{"compound": "LaAuGa2Al4", "space_group": "P4/mmm", "method": "HSE12s", "theoretical energy band gap [eV]": 0.0}
{"compound": "LuSb2O4Cl", "space_group": "P4/mmm", "method": "r2SCAN", "remark": "without LO-TO splitting", "highest phonon wavenumber at q = 0 (without LO–TO splitting) [cm-1]": 574}
{"compound": "NbRu5RhAl5", "space_group": "I-4m2", "method": "PBEsol", "E_form [eV/atom]": -0.7}
{"compound": "Mn2O3", "space_group": "R-3", "system": "-2% biaxial strain in the (0001) plane", "method": "PBEsol", "volume [Å3/atom]": 9, "experiment": "unstrained Mn2O3 (R-3): volume = 9.87 Å³/atom (diffraction)"}
{"compound": "CoPtRu2Al4", "space_group": "P4mm", "method": "PBEsol+DMFT", "largest long-lived d-shell local moment in the paramagnetic state [μB]": 0.213, "highest instantaneous on-site magnetic moment of the d electrons [μB]": 1.365, "QP mass enhancement": 1.266}
{"compound": "C16H11ClO", "space_group": "P1", "system": "+0.5% biaxial strain in the (001) plane", "method": "r²SCAN+D3(BJ)", "volume [Å3/atom]": 10, "experiment": "unstrained C16H11ClO (P1): volume = 10.22 Å³/atom (100 K, diffraction)"}
{"compound": "CaPt3Si2", "space_group": "P6/mmm", "system": "on the lattice of CaNi3Si2", "method": "LDA", "mean density of states in a window of roughly ±0.2 eV centred on EF [states/eV per atom]": 0.350}
{"compound": "C4H10NO5Re", "space_group": "Pca2_1", "system": "at 0.5 GPa", "method": "HSEsol+SOC", "theoretical direct gap Eg,dir [eV]": 5.252}